Simulation summary

1. A15 AuZr3: PBE0 cell volume per atom 21 Å3/atom; vs measured: volume 20.64 Å³/atom (diffraction)
2. Lu2O3 [Ia-3, cubic]: B3LYP B0 153 GPa; vs measured: bulk modulus 161 GPa (powder, sonic resonance)
3. Cu2BaGeS4 [P3_121, trigonal]: r²SCAN cell volume per atom 22 Å3/atom; vs measured: Cu2BaGeS4 (P31): volume 21.65 Å³/atom (diffraction)
4. Th3Si2 [P4/mbm, tetragonal]: r2SCAN+rVV10 cell volume per atom 25 Å3/atom; vs measured: volume 25.50 Å³/atom (diffraction)
5. InPS4 [I-4, tetragonal]: AM05 a-axis lattice constant 5.803 Å, length of lattice vector c 8.975 Å; vs measured: a = 5.6 Å (tetragonal)
6. RbSn2Br5 [I4/mcm]: r²SCAN cell volume per atom 34 Å3/atom
7. antifluorite Mg2Si: rVV10 polycrystalline shear modulus G 45.1 GPa, E (polycrystalline average) 106 GPa, isotropic Poisson ratio ν 0.170, elastic stiffness c11 114 GPa, elastic stiffness c12 22.8 GPa, elastic stiffness c13 22.8 GPa; vs measured: shear modulus 47.6 GPa (Voigt average from measured stiffnesses), Young's modulus 120 GPa (antifluorite), Poisson's ratio 0.18, C11 121 GPa, C12 22 GPa (single crystal, 298 K, adiabatic)
8. Cd4P2I3 [Pbca, orthorhombic]: r²SCAN a-axis lattice constant 12.701 Å, unit-cell parameter b 13.028 Å, length of lattice vector c 12.802 Å; vs measured: a = 12.654, b = 12.89, c = 12.725 Å (diffraction, on the paper's own axes)
9. inverse spinel Fe2NiO4 [Imma, orthorhombic]: GGA-PBE (remark: in the model cell's axes, which needn't be the real crystal's) elastic stiffness c11 259 GPa, elastic stiffness c12 116 GPa, elastic stiffness c13 131 GPa, elastic stiffness c33 242 GPa, elastic stiffness c44 65.2 GPa, elastic stiffness c66 51.2 GPa
10. L21 GaVMn2: r2SCAN+rVV10 E_f -0.3 eV atom⁻¹
11. NiO [Fm-3m]: r2SCAN+U, with HSE06's ε∞ highest zone-center phonon frequency with LO-TO splitting 593 cm⁻¹, LO(Γ) frequency 593 cm⁻¹; vs measured: zone-centre LO phonon 580 cm⁻¹
12. HoMnO3 [P63cm]: r²SCAN polycrystalline shear modulus G 79.3 GPa, E (polycrystalline average) 207 GPa, isotropic Poisson ratio ν 0.302, elastic stiffness c11 237 GPa, elastic stiffness c12 118 GPa, elastic stiffness c13 135 GPa